{"compound": "rock-salt AgCl", "method": "r2SCAN+D3(BJ)", "atomic volume [Å³/atom]": 21, "experiment": "volume 21.33 Å³/atom (diffraction)"}
{"compound": "Sn₂Ge₃Se₅", "space_group": "C2/m", "method": "PET-OMAD-S (machine-learned potential)", "atomic volume [Å³/atom]": 23}
{"compound": "BaSrZr2O6", "space_group": "Pmm2", "system": "+1.5% uniaxial strain along [001]", "method": "MACE-MPA-0 (machine-learned potential)", "atomic volume [Å³/atom]": 15}
{"compound": "wurtzite MnTe", "space_group": "P63mc", "system": "at 3 GPa", "method": "PET-OMat-S (machine-learned potential)", "atomic volume [Å³/atom]": 30, "experiment": "MnTe (P63/mmc) at ambient pressure: volume 25.08 Å³/atom (diffraction)"}
{"compound": "YGaN₂", "space_group": "P3m1", "method": "vdW-DF-cx", "atomic volume [Å³/atom]": 15}
{"compound": "rock-salt CaS", "space_group": "Fm-3m", "method": "PET-OMAD-S (machine-learned potential)", "atomic volume [Å³/atom]": 22, "experiment": "volume 23.03 Å³/atom (diffraction)"}
{"compound": "FeCo₅", "space_group": "Cm", "method": "MACE-MPA-0 (machine-learned potential)", "atomic volume [Å³/atom]": 11}
{"compound": "ZnAl₂O₄ spinel", "method": "LDA", "atomic volume [Å³/atom]": 9, "experiment": "volume 9.44 Å³/atom (diffraction)"}
{"compound": "NiCu5Al2", "space_group": "R-3m", "system": "-1% biaxial strain in the (11-20) plane", "method": "PBEsol", "atomic volume [Å³/atom]": 12}
{"compound": "Ga3N2P", "space_group": "Amm2", "method": "PBE+D3(BJ)", "atomic volume [Å³/atom]": 14}
{"compound": "Sn₂HfGeSi₂N₈", "space_group": "Cm", "method": "MACE-MPA-0 (machine-learned potential)", "atomic volume [Å³/atom]": 11}
{"compound": "In₂AlSb₃", "space_group": "C222₁", "method": "r2SCAN", "atomic volume [Å³/atom]": 33}
{"compound": "La₂YAl₃O₉", "space_group": "P3̄m1", "system": "uniaxial [112̄0] strain of -0.8%", "method": "r2SCAN", "atomic volume [Å³/atom]": 11}
{"compound": "WMoO₆", "space_group": "P4/mmm", "method": "PBEsol", "atomic volume [Å³/atom]": 14}
{"compound": "rhombohedral Sb", "space_group": "R-3m", "system": "-1% biaxial strain in the (0001) plane", "method": "PBE", "atomic volume [Å³/atom]": 32, "experiment": "unstrained Sb (R-3m): volume 30.14 Å³/atom (diffraction)"}
{"compound": "Sc2InN3", "space_group": "P-3m1", "system": "+3% biaxial strain in the (0001) plane", "method": "CHGNet 0.3.0 (machine-learned potential)", "atomic volume [Å³/atom]": 12}
{"compound": "K2TaNbO6", "space_group": "P4/mmm", "system": "at 4 GPa", "method": "rev-vdW-DF2", "atomic volume [Å³/atom]": 13}
{"compound": "Ca₂AgSn", "space_group": "Amm2", "method": "PBEsol", "atomic volume [Å³/atom]": 27}
{"compound": "Ba₂LaNbO₆", "space_group": "C2/m", "system": "ε_biax = -2.4% in the (010) plane", "method": "SevenNet-0 (machine-learned potential)", "atomic volume [Å³/atom]": 16, "experiment": "unstrained Ba2LaNbO6 (C2/m): volume 15.61 Å³/atom (300 K, diffraction)"}
{"compound": "SiGe", "space_group": "P3m1", "method": "PBEsol", "atomic volume [Å³/atom]": 22}
{"compound": "Cd₂SnZnO₄", "space_group": "Amm2", "system": "at 2 GPa", "method": "LDA", "atomic volume [Å³/atom]": 13}
{"compound": "ZrTiSn₂", "space_group": "Pmn2₁", "system": "ε_biax = -2.25% in the (010) plane", "method": "r2SCAN", "atomic volume [Å³/atom]": 21}
{"compound": "W2ReO9", "space_group": "P-3m1", "system": "+1.6% biaxial strain in the (0001) plane", "method": "PBEsol", "atomic volume [Å³/atom]": 14}
{"compound": "TaGe2", "space_group": "I4/mmm", "system": "+3% uniaxial strain along [100]", "method": "r2SCAN", "atomic volume [Å³/atom]": 16, "experiment": "unstrained TaGe2 (P6222): volume 15.79 Å³/atom (diffraction)"}